compound & symmetry & case & theory & remark & result & measured \\
\hline
Eu(OH)$_2$ & P-3m1 & - & r²SCAN & the magnetic order is undecided & net magnetic moment μ 1.4 μ_B/atom & - \\
Nb$_3$I$_7$ & P-1 & - & r2SCAN+D4 & - & cell volume per atom 34 Å³ per atom & - \\
Pd$_2$InBi$_2$ & P4/mmm & - & r²SCAN & - & crystallographic density D$_x$ 10.52 g cm⁻³; E$_{hull}$ (compound itself excluded from the hull) 37 meV atom⁻¹; atomisation energy per atom 3.35 eV/atom; N(E$_F$) 0.29 per eV per atom & - \\
BaReO$_2$N & P4/mmm & ISPIN = 1 & r²SCAN & - & modulus of rigidity (G) 116 GPa; Young's modulus (Y) 295 GPa & - \\
Ce$_2$Ni$_2$Cd & P4/mbm & - & PBE & - & cell volume per atom 21 Å³ per atom & - \\
MgZrF$_6$ & P4$_2$/m & - & r2SCAN+rVV10 & - & cell volume per atom 11 Å³ per atom & - \\
LiCoPdF6 & R3 & transition: Curie & r2SCAN linear response, Monte Carlo & - & T$_C$ from linear-response J$_{ij}$ 435 K & - \\
VOCl2 & Imm2 & double counting: following, kelvin: 600 & PBEsol+DMFT at 600 K & - & relative spectral weight of the magnetic ions at the poorer edge of that gap 78 % & - \\
Li$_2$Se & Pnma & - & HSE06 & - & cell volume per atom 17 Å³ per atom & Li2Se (Fm-3m): volume = 18.05 Å³/atom (diffraction) \\
La$_2$MgSi$_2$ & P4/mbm & - & PBE & - & formation energy per atom -0.7 eV/atom & - \\
BaPa$_2$O$_6$ & P6$_3$/mmc & - & HSE06 & - & theoretical VBM–CBM gap 5.0 eV & - \\
BeCrCl$_4$ & P4$_2$/mcm & u: 5.7, double counting: following, kelvin: 600 & PBEsol+DMFT at 600 K with U = 5.7 eV, paramagnetic & - & largest PM-state long-lived site magnetic moment along one axis calculated with DMFT 4.0 μB; largest equal-time local moment ⟨m_z²⟩^(1/2) from dynamical mean-field theory (DMFT) 4.03 μB & - \\